DFT results

crystal & space group & method & V/N [Å³ per atom] & measured \\
\hline
Pd3Cd & I4/mmm & r²SCAN & 16 & - \\
Nb$_{2}$BiNaS$_{4}$ & R$\bar{3}$m, No. 166 & LDA & 19 & - \\
In$_{2}$ThLa$_{5}$ & P4/mmm, No. 123 & r²SCAN & 32 & - \\
Lu4NH4 & P-3m1 & r2SCAN+rVV10 & 13 & - \\
Sr$_{2}$Se & P4/nmm, No. 129 & GGA-PBE & 40 & - \\
CuTe2I & P21/c & r2SCAN+rVV10 & 33 & volume = 30.99 Å³/atom (diffraction) \\
Sn$_{4}$Pd & Ccce, No. 68 & r²SCAN & 24 & volume = 23.55 Å³/atom (diffraction) \\
LuHS & P4/nmm & r2SCAN+D4 & 14 & - \\